{"compound": "CuInBi", "space_group": "No. 186", "method": "DFT-HSE06", "ΔHf [eV/atom]": 0.1}
{"compound": "ordered Rb0.5Na0.5ZnAs", "space_group": "No. 164", "system": "fixed RbNaZn2P2 cell", "method": "DFT-PBEsol", "remark": "without LO-TO splitting", "highest optical phonon frequency at Γ [cm^-1]": 298}
{"compound": "B2 VRu", "space_group": "No. 221", "method": "DFT (LDA)", "ΔHf [eV/atom]": -0.2}
{"compound": "O (oxygen)", "space_group": "No. 136", "system": "at 3 GPa", "method": "r2SCAN+D3(BJ)-ATM", "maximum atom-resolved spin moment [Bohr magnetons]": 0.657}
{"compound": "InBSb2", "space_group": "P-4m2", "system": "+0.8% uniaxial strain along [001]", "method": "HISS+SOC", "calculated electronic band gap [eV]": 0.0}
{"compound": "CaCo2Si2N", "space_group": "No. 139", "method": "DFT (LDA)", "atomic volume [Å³/atom]": 13}
{"compound": "TiFe3CoAu", "space_group": "R3m", "method": "TM", "remark": "doubtful: it includes the strain energy of another functional's geometry", "ΔHf [eV/atom]": -0.1}
{"compound": "EuGe2-type barium silicide", "experimental value": "volume 25.20 Å³/atom (diffraction)", "method": "vdW-DF-C09", "atomic volume [Å³/atom]": 25}
{"compound": "FeCd2Ag", "space_group": "P4/mmm", "method": "DFT-r2SCAN", "ΔHf [eV/atom]": 0.2}
{"compound": "FePt2Pd", "space_group": "No. 123", "method": "PET-OMat-S (machine-learned potential)", "remark": "not the ground state", "min. optical phonon freq. at Γ (imag. as negative) [cm^-1]": 71.14}
{"compound": "CaMgSeS", "space_group": "No. 38", "system": "ε_[010] = -1.2%, uniaxial", "method": "DFT-HSE06", "length of lattice vector a [Å]": 5.662, "b-axis lattice constant [Å]": 4.123, "c-axis lattice parameter [Å]": 16.31, "density [g/cm³]": 3.060, "mean nearest-neighbour distance [Å]": 2.585, "smallest first-neighbour distance of calcium [Å]": 2.740}
{"compound": "PdAuAgCu", "space_group": "No. 119", "method": "DFT-HSE06", "average DOS within approximately ±0.2 eV of the Fermi level [states/eV per atom]": 0.228, "mean Fermi velocity ⟨vF⟩ [10⁵ m/s]": 11.57}
{"compound": "CoMn", "space_group": "No. 221", "method": "PBEsol+DMFT", "largest persistent d-electron local moment in the paramagnet [Bohr magnetons]": 3.245, "highest instantaneous on-site magnetic moment of the d electrons [Bohr magnetons]": 3.474}
{"compound": "RbMoF6", "space_group": "No. 148", "method": "PET-OMat-S (machine-learned potential)", "second-order elastic constant C44 [GPa]": 4.67, "Poisson's ratio from the Hill-averaged bulk and shear moduli": 0.300, "longitudinal sound velocity vl (polycrystalline) [km s⁻¹]": 2.559, "transverse wave speed cT in a polycrystalline solid [km s⁻¹]": 1.369, "Debye temperature from elastic constants [K]": 175.1}
{"compound": "Cs2CaTe2", "space_group": "No. 72", "method": "OFR2", "atomic volume [Å³/atom]": 48}
{"compound": "CoCN2", "space_group": "P63/mmc", "system": "-3% biaxial strain in the (0001) plane, other dimensions held", "method": "DFT-r2SCAN", "average DOS within approximately ±0.2 eV of the Fermi level [states/eV per atom]": 0.308, "E_strained − E_unstrained [meV atom⁻¹]": 17.06, "average in-plane stress (tensile positive) [GPa]": -11.03}